Calculated properties

r²SCAN predicts that Ba2ZnAgN in P4/mmm has a density of 5.901 g/cm³, a mean distance to the nearest neighbour of 2.631 Å, a lattice constant a of 5.788 Å, a lattice constant c of 3.881 Å and a mean distance from the Zn site to its 2 nearest neighbours of 1.940 Å.
HSE gives monoclinic Ga2AlAg3O6 in C2/m a mean electron effective mass of 0.27 electron masses.
HSE gives orthorhombic Sr3BaS4 in Cmmm a transverse speed of sound in a polycrystal of 2.881 km/s and an elastic Debye temperature of 310.1 K.
PET-MAD-S 1.6 (machine-learned potential) gives orthorhombic SnV5 in Cmmm a lowest optical phonon at the zone centre (negative if imaginary) of 122.9 cm⁻¹.
GGA-PBEsol predicts that tetragonal HgNaCsS2 in I-4m2 has a formation energy of -0.84 eV per atom.
r²SCAN predicts that Sr2Hf3O8 in C2/m (at 1.5 GPa) has a calculated band gap of 4.86 eV.
GFN1-xTB (tight binding) gives monoclinic MoNbS4 in Pm a density of states within about 0.4 eV of the Fermi level of 0.642 states/eV per atom and a highest zone-centre vibration of the computed cell of 378.1 cm⁻¹.
HSE gives rutile VO2 in P42/mnm (at 10 GPa) a volume of 9.4 Å³ per atom. When VO2 (P42/mnm) at ambient pressure is measured, the volume is 9.77 Å³/atom (diffraction).